| Formula | Symmetry | System | Method | Remark | Result | expt. |
|---|---|---|---|---|---|---|
| orthorhombic NaBF<sub>4</sub> | - | - | r2SCAN | - | E<sub>f</sub> -3.17 eV per atom | formation enthalpy -1844.7 kJ/mol (298 K) |
| hexagonal MnTe | P6<sub>3</sub>/mmc | - | PBEsol+SOC | not the ground state | density of states N(E) averaged over approximately E<sub>F</sub> ± 0.2 eV 0.990 states/eV per atom; maximum site-projected spin moment 3.479 μ_B; largest absolute orbital contribution to an atom's magnetic moment 0.041 μ_B; Fermi-surface average of v<sub>F</sub> 2.777 10⁵ m/s | ordered moment 4.62 μB (for Mn, at 2 K, by neutron diffraction, on a single crystal) |
| trigonal Sn<sub>6</sub>Pb<sub>5</sub>Si<sub>5</sub> | P3m1 | at the lattice parameters of Sn<sub>6</sub>Ge<sub>5</sub>Si<sub>5</sub> | PBEsol | - | density of states N(E) averaged over approximately E<sub>F</sub> ± 0.4 eV 0.252 states/eV per atom | - |
| VCl<sub>3</sub> | - | nanosheet, at the lattice parameters of TiCl<sub>3</sub> | r2SCAN+rVV10 | - | electron affinity 6.23 eV | - |
| tetragonal Ta<sub>2</sub>MnCuPt<sub>12</sub> | I4/mmm | - | SCAN+rVV10 | - | density of states N(E) averaged over approximately E<sub>F</sub> ± 0.4 eV 0.563 states/eV per atom; spin polarization near E<sub>F</sub> 6.53 %; maximum site-projected spin moment 4.168 μ_B | - |
| tetragonal CS<sub>2</sub> | P4<sub>2</sub>/mnm | at 6 gigapascals | rVV10 | doubtful | hole conductivity effective mass (directional harmonic mean) 0.578 m_0 | - |
| tetragonal Pt<sub>2</sub>RhCo<sub>4</sub>Ni | P4/mmm | - | LDA (VWN) | - | density of states N(E) averaged over approximately E<sub>F</sub> ± 0.2 eV 1.298 states/eV per atom; spin polarization near E<sub>F</sub> -40.42 %; maximum site-projected spin moment 1.727 μ_B | - |
| trigonal V<sub>2</sub>O | P-3m1 | at the lattice parameters of Ti<sub>2</sub>O | WC | - | density of states N(E) averaged over approximately E<sub>F</sub> ± 0.2 eV 1.430 states/eV per atom; Fermi-surface average of v<sub>F</sub> 2.597 10⁵ m/s | - |
| Ti3HfC4 | Cmmm | -3% biaxial strain in the (001) plane, other dimensions held | HSE06 | - | density of states N(E) averaged over approximately E<sub>F</sub> ± 0.2 eV 0.095 states/eV per atom | - |
| trigonal PoBiBr | P3m1 | under uniaxial strain of +3% in the [11-20] direction, other dimensions fixed | PBE0 | - | calculated direct band gap 1.680 eV; 50th-percentile optical transition energy 4.154 eV | - |
| RuCoNi2Si8 | R-3m | -3% uniaxial strain along [1-100], other dimensions held | PBEsol | - | mean nearest-neighbour distance 2.292 Å; shortest Ni nearest-neighbour distance 2.289 Å; d<sub>max</sub> from Ni to its first coordination shell 2.330 Å | - |
| monoclinic Cs<sub>2</sub>CaZn<sub>2</sub>S<sub>4</sub> | C2/m | - | PBEsol | - | polycrystalline transverse sound velocity 2.210 km/s; Θ<sub>D</sub> (elastic) 247.7 K | - |
| rhombohedral In<sub>2</sub>B<sub>2</sub>Al<sub>3</sub>As<sub>7</sub> | R3m | -3% (0001) biaxial strain | r2SCAN | - | unit-cell parameter a 3.818 Å; c 69.41 Å; D<sub>calc</sub> 4.870 g/cm3; mean nearest-neighbour distance 2.303 Å; shortest B nearest-neighbour distance 2.055 Å; d<sub>max</sub> from B to its first coordination shell 2.079 Å | - |
| tetragonal MgIrLi<sub>2</sub> | I4/mmm | - | SG4 | - | E<sub>f</sub> 0.00 eV per atom | - |
| rhombohedral Ba<sub>2</sub>BiSbO<sub>6</sub> | - | - | HSE06 | doubtful: two programs disagree under PBEsol | shortest Ba nearest-neighbour distance 2.751 Å; d<sub>max</sub> from Ba to its first coordination shell 2.751 Å | - |
| alpha-PbO2-type SnO2 | Pbcn | +2.4% uniaxial strain along [001] | HSE06 | - | unit-cell parameter a 4.669 Å; unit cell dimension b 5.726 Å; c 5.357 Å; D<sub>calc</sub> 6.989 g/cm3; mean nearest-neighbour distance 2.037 Å; shortest Sn nearest-neighbour distance 2.037 Å | SnO2 (Pbcn): a = 4.714, b = 5.727, c = 5.214 Å (powder, X-ray diffraction, on the paper's own axes); unstrained SnO2 (P42/mnm): density 6.95 g/cm³ (298 K) |